Computed values

ordered In0.75Ga0.25P in Cm, monoclinic, +1% biaxial strain in the (100) plane | HSE06@PBE | calculated smallest direct gap 1.072 eV; vs lab value: In0.75Ga0.25P (P63mc): band gap = 1.6 eV (nanostructure, 10 K, photoluminescence assigned to band-to-band emission)
zinc blende BP in F-43m, cubic | HSE | calculated smallest direct gap 4.370 eV; vs lab value: BP (F-43m): smallest direct gap = 4.25 eV (film, photo- and electroreflectance)
K3HI2 in P4/mmm, tetragonal | GW (G₀W₀@PBE) | calculated smallest direct gap 5.819 eV
ordered Mg0.5Cd0.5Te in R3m, rhombohedral | PW91 | calculated smallest direct gap 1.223 eV